Computed values

## skutterudite RhAs3
B3LYP results
rigidity modulus μ of the isotropic aggregate: 79.9 GPa
orientation-averaged Young's modulus: 194 GPa
Poisson's ratio of a randomly oriented polycrystal: 0.213
c11: 226 GPa
c12: 56.0 GPa
c13: 56.0 GPa

## YCu2 (Imma)
MS2 results
rigidity modulus μ of the isotropic aggregate: 22.2 GPa
orientation-averaged Young's modulus: 61.6 GPa
Poisson's ratio of a randomly oriented polycrystal: 0.386
c11: 139 GPa
c12: 62.3 GPa
c13: 93.8 GPa

## bcc Li
BLYP results
rigidity modulus μ of the isotropic aggregate: 4.33 GPa
orientation-averaged Young's modulus: 11.8 GPa
Poisson's ratio of a randomly oriented polycrystal: 0.358
c11: 14.8 GPa
c12: 13.3 GPa
c13: 13.3 GPa
measured: shear modulus = 4.2 GPa (β (bcc, A2)), Young's modulus = 11.7 GPa (bcc), Poisson's ratio = 0.35 (298 K, Hill average of elastic constants measured by nanoindentation), C11 = 13.5 GPa (cubic, single crystal, 298 K, adiabatic), C12 = 11.3 GPa (bcc, single crystal, 298 K, adiabatic)

## BiCuOSe (P4/nmm)
LAK results
rigidity modulus μ of the isotropic aggregate: 23.9 GPa
orientation-averaged Young's modulus: 64.4 GPa
Poisson's ratio of a randomly oriented polycrystal: 0.350
c11: 135 GPa
c12: 55.3 GPa
c13: 46.9 GPa
measured: Young's modulus = 76.5 GPa (tetragonal, ZrSiCuAs type), Poisson's ratio = 0.25 (298 K)

## 2H-MoSe2 (P63/mmc)
DFT (r2SCAN) results
rigidity modulus μ of the isotropic aggregate: 25.3 GPa
orientation-averaged Young's modulus: 61.2 GPa
Poisson's ratio of a randomly oriented polycrystal: 0.212
c11: 172 GPa
c12: 42.8 GPa
c13: 5.2 GPa
measured: C11 = 191 GPa (single crystal, micro-Brillouin light scattering), C12 = 49 GPa (single crystal, micro-Brillouin light scattering)

## RhSb3 (Im-3)
vdW-DF-cx results
rigidity modulus μ of the isotropic aggregate: 54.9 GPa
orientation-averaged Young's modulus: 139 GPa
Poisson's ratio of a randomly oriented polycrystal: 0.263
c11: 189 GPa
c12: 52.0 GPa
c13: 52.0 GPa

## rock-salt BaS (Fm-3m)
r2SCAN+rVV10 results
rigidity modulus μ of the isotropic aggregate: 26.6 GPa
orientation-averaged Young's modulus: 67.0 GPa
Poisson's ratio of a randomly oriented polycrystal: 0.261
c11: 106 GPa
c12: 17.1 GPa
c13: 17.1 GPa

## α-BiB3O6
B3LYP results
remark: it relaxed far from the starting structure
rigidity modulus μ of the isotropic aggregate: 27.1 GPa
orientation-averaged Young's modulus: 69.4 GPa
Poisson's ratio of a randomly oriented polycrystal: 0.278
c11: 169 GPa
c12: 71.2 GPa
c13: 60.9 GPa

## cubic SrTiO3 (Pm-3m)
r2SCANh results
rigidity modulus μ of the isotropic aggregate: 127 GPa
orientation-averaged Young's modulus: 313 GPa
Poisson's ratio of a randomly oriented polycrystal: 0.234
c11: 364 GPa
c12: 112 GPa
c13: 112 GPa
measured: shear modulus = 112.8 GPa (pulse-echo ultrasonics at ambient conditions), Young's modulus = 285 GPa, Poisson's ratio = 0.236, C11 = 322 GPa (cubic perovskite, resonant ultrasound spectroscopy), C12 = 102.5 GPa (single crystal, 293 K, ultrasonic)

## wurtzite CuH
r2SCAN0 results
rigidity modulus μ of the isotropic aggregate: 40.1 GPa
orientation-averaged Young's modulus: 107 GPa
Poisson's ratio of a randomly oriented polycrystal: 0.335
c11: 161 GPa
c12: 83.7 GPa
c13: 80.8 GPa

## alpha-NbO2 (I4_1/a)
DFT (r2SCAN) results
rigidity modulus μ of the isotropic aggregate: 91.1 GPa
orientation-averaged Young's modulus: 242 GPa
Poisson's ratio of a randomly oriented polycrystal: 0.329
c11: 395 GPa
c12: 125 GPa
c13: 176 GPa
measured: shear modulus = 97.7 GPa (tetragonal, 298 K, Hill average from single-crystal constants, ultrasonic pulse), Poisson's ratio = 0.318 (tetragonal, 298 K, Hill average from single-crystal constants, ultrasonic pulse), C11 = 433 GPa (low-temperature phase (distorted rutile), at low temperature), C12 = 93 GPa (low-temperature phase (distorted rutile), at low temperature), C13 = 171 GPa (low-temperature phase (distorted rutile), at low temperature)

## α-WB (I41/amd)
DFT (r2SCAN) results
rigidity modulus μ of the isotropic aggregate: 221 GPa
orientation-averaged Young's modulus: 550 GPa
Poisson's ratio of a randomly oriented polycrystal: 0.247
c11: 598 GPa
c12: 242 GPa
c13: 240 GPa
measured: WB (β, orthorhombic Bf CrB-type, Cmcm): Young's modulus = 608 GPa

## iron pyrite (FeS2)
r2SCAN0 results
rigidity modulus μ of the isotropic aggregate: 135 GPa
orientation-averaged Young's modulus: 296 GPa
Poisson's ratio of a randomly oriented polycrystal: 0.0943
c11: 341 GPa
c12: 12.0 GPa
c13: 12.0 GPa
measured: shear modulus = 132.5 GPa (pyrite, isotropic polycrystalline average), Young's modulus = 286.8 GPa (pyrite, 298 K, average value), Poisson's ratio = 0.15 (pyrite, isotropic polycrystalline average), C11 = 366 GPa (pyrite), C12 = 31 GPa (single crystal, 300 K)

## monticellite (CaMgSiO4) (Pnma)
PBE+D3 results
rigidity modulus μ of the isotropic aggregate: 56.0 GPa
orientation-averaged Young's modulus: 143 GPa
Poisson's ratio of a randomly oriented polycrystal: 0.275
c11: 148 GPa
c12: 76.8 GPa
c13: 59.2 GPa
measured: shear modulus = 55.2 GPa (monticellite (olivine), single crystal, 298 K, isotropic average)

## YAlO3 perovskite
BLYP results
rigidity modulus μ of the isotropic aggregate: 106 GPa
orientation-averaged Young's modulus: 267 GPa
Poisson's ratio of a randomly oriented polycrystal: 0.255
c11: 284 GPa
c12: 127 GPa
c13: 106 GPa

## cubic BaZrO3
hybrid DFT (HSE06) results
rigidity modulus μ of the isotropic aggregate: 102 GPa
orientation-averaged Young's modulus: 253 GPa
Poisson's ratio of a randomly oriented polycrystal: 0.244
c11: 321 GPa
c12: 87.1 GPa
c13: 87.1 GPa
measured: shear modulus = 103 GPa, Young's modulus = 243 GPa, Poisson's ratio = 0.237 (polycrystal, 96% dense, 298 K)